DFT results

The (001) surface of AgCu (C2/m) (8.6 Å film) was studied in vdW-DF-C09, where its D(E) averaged from about 0.2 eV below to about 0.2 eV above EF equals 0.306 states/eV per atom.

Within DFT (PBEsol), Co (No. 225) is found to have a D(E) averaged from about 0.2 eV below to about 0.2 eV above EF of 1.135 states/eV per atom, an average band velocity magnitude at EF of 3.794 10⁵ m/s, a spin polarization near the Fermi level of -73.36 % and a largest local spin magnetic moment μ_spin of 1.704 μ_B. Experiment gives Co (cubic close-packed (fcc), nanocrystalline, Fm-3m) an ordered moment of 1.8 μB (film, 21.6 nm, for Co, 300 K, SQUID magnetometry).